First-principles data

According to DFT-HSE06, the (110) surface of NaAgC2 (P4/mmm) (10.5 Å film) has an IP of 6.07 eV.
At the HISS level, Hf4TiW (Amm2) shows a density of states within about 0.4 eV of the Fermi energy of 0.743 states/eV per atom and a mixing energy relative to Ti5W and Hf5W in the Cmmm structure of 50.96 meV per atom.
At the r²SCAN+rVV10 level, TaNb2MoS8 (P-6m2) shows a density of states within about 0.4 eV of the Fermi energy of 0.313 states/eV per atom, a spin polarization ratio near the Fermi energy of -38.45 % and a largest single-site spin moment (m_max) of 0.507 μB.
According to GAM, the point defect Zn(Cu) in RuNi2Cu (Cm) (substitution level 1/9) has a density of states within about 0.4 eV of the Fermi energy of 1.277 states/eV per atom, a spin polarization ratio near the Fermi energy of -33.08 % and a largest single-site spin moment (m_max) of 0.735 μB.
At the rMS-RPBEl level, Sc6CuTe2 (P-62m) shows a density of states within about 0.4 eV of the Fermi energy of 1.040 states/eV per atom.
At the DFT-HSE06 level, HfNb2VC4(100) surface (I4/mmm) (thickness t = 6.6 Å) shows a WF of 3.40 eV.
According to DFT-HSE06, the point defect Pb(Ge) in Ti2TaGe (P4/mmm) (substitution level 1/8) has a substitution energy of 1.58 eV.
According to r²SCAN+SOC, Al substituting for Zn (next to 10 Zn) in MgHfZn11 (P-1) (1 in 22) (remark: doubtful: it includes the strain energy of another functional's geometry) has a substitution energy of 0.15 eV.
At the rev-vdW-DF2 level, the point defect Sb(Ge) in YPdZnGe2 (I-4m2) (substitution level 1/10) (remark: doubtful: it includes the strain energy of another functional's geometry) shows a substitution energy of 0.76 eV.
According to PET-OMat-S (machine-learned potential), Y4Ru2Ag (R-3m) has a bulk modulus of 78 GPa.
At the r²SCAN+SOC level, ordered Hf0.5Ti0.5N(11-20) surface (R-3m) (thickness t = 9.3 Å) shows a WF of 2.90 eV.
According to DD-RSH-CAM, the point defect N(O) (site 3 of 4) in Cu4In3GaO8 (P2/m) (substitution level 1/16) has a theoretical E_LUMO − E_HOMO of 0.000 eV, a net spin magnetic moment per cell of 1 μB and a largest single-site spin moment (m_max) of 0.669 μB.
According to DFT-HSE06, the (010) surface of HfCo6Zn5 (Cmmm) (6.1 Å film) has a spin polarization ratio near the Fermi energy of 5.58 % and a largest single-site spin moment (m_max) of 1.879 μB.
According to DFT-r2SCAN, PtCuZn3 (C2/c) has a density of states within about 0.4 eV of the Fermi energy of 0.277 states/eV per atom.
At the DFT-PBEsol level, the point defect As(Si) (site 7 of 11) in Si11C3 (Cm) (substitution level 1/33) shows a density of states within about 0.4 eV of the Fermi energy of 0.198 states/eV per atom.
According to r²SCAN+D3(BJ)-ATM, the neutral point defect Sn(i) in ZnSnSi2O7 (C2/c) (44-atom cell, chemical potentials of the pure elements) (remark: doubtful: it includes the strain energy of another functional's geometry) has an E_form of 4.73 eV.
At the DFT-r2SCAN level, RbBrCl2 (R-3m) shows a theoretical largest energy gap near the Fermi level of 2.598 eV and a theoretical E_LUMO − E_HOMO of 2.598 eV.
According to DFT-r2SCAN, a neutral Ca-on-Sn antisite in Ca4SnP (P4/mmm) (24-atom cell) has a density of states within about 0.4 eV of the Fermi energy of 0.541 states/eV per atom.
According to DFT-r2SCAN, BaMgAuZn(11-20) surface (R3m) (thickness t = 4.7 Å) has an average nearest-neighbor distance of 2.796 Å, a separation of the film's two opposite outermost atomic planes of 3.027 Å and a smallest interatomic separation of 2.544 Å.
According to DFT-r2SCAN, ordered ZrSe0.75S0.25 (C2) has an optical reflectance for 589 nm light of 47.41 %, a refractive index at 589 nm of 3.313, an absorption index k at 589 nm of 2.568, a refractive index at 193 nm of 2.533 and an absorption index k at 193 nm of 2.108.
At the DFT-PBEsol level, the neutral point defect Ru(Mn) (site 2 of 4) in NbMn8Ru3 (P3m1) (36-atom cell, chemical potentials of the pure elements) shows an E_form of 0.67 eV.
In the lab, YbSi3 (I4/mmm) shows a = 7.166, c = 10.658 Å (293 K, diffraction). According to DFT-r2SCAN, YbSi3 (I4/mmm) has an a-axis length of 7.143 Å and a lattice parameter c of 10.67 Å.
According to OFR2, CuO2Br (R-3m) has a net magnetization of 0.21 μB/atom.
According to r²SCAN+rVV10, Ag2Zn8Ga (C2/m) has a density of states within about 0.4 eV of the Fermi energy of 0.265 states/eV per atom.
At the DFT (LDA) level, a sheet of At2Br (C2) (1 layer) shows an electron effective mass of 2.13 mₑ.
At the DFT-r2SCAN level, CrPt5 (Amm2) shows a density of states within about 0.4 eV of the Fermi energy of 1.252 states/eV per atom and a largest single-site spin moment (m_max) of 3.203 μB.
At the DFT-PBEsol level, Mg6Pd8SbAs (P2/m) shows a density of states within about 0.4 eV of the Fermi energy of 0.343 states/eV per atom and a mixing energy relative to Mg3Pd4Sb and Mg3Pd4As in the R-3m structure of 1.311 meV per atom.
According to SevenNet-l3i5 (machine-learned potential), the neutral point defect F(i) in ScPbIO6 (P312) (27-atom cell, chemical potentials of the pure elements) has an E_form of -1.53 eV.
At the PET-OMat-S (machine-learned potential) level, ordered Ga0.75Al0.25N (Cm) shows a formation energy from the elements of -0.75 eV/atom.
According to DFT-r2SCAN, SrCoGe2 (R-3m) has a density of states within about 0.2 eV of the Fermi energy of 0.561 states/eV per atom, a Fermi-surface average of vF of 4.176 10⁵ m/s, a spin polarization ratio near the Fermi energy of -46.70 % and a largest single-site spin moment (m_max) of 1.026 μB.
At the HLE17 level, the neutral point defect V(Pt) (next to 3 Co, 1 Ni and 8 Pt) in Co2Pt6Ni (Fmmm) (27-site supercell) shows a density of states within about 0.4 eV of the Fermi energy of 0.711 states/eV per atom, a spin polarization ratio near the Fermi energy of -41.28 %, a net spin magnetic moment per cell of 19.89 μB and a largest single-site spin moment (m_max) of 2.180 μB.
At the HSE12s level, a neutral Ti-on-Ge antisite in Ti6PtGe2 (P-62m) (27-atom cell) shows a density of states within about 0.4 eV of the Fermi energy of 0.732 states/eV per atom.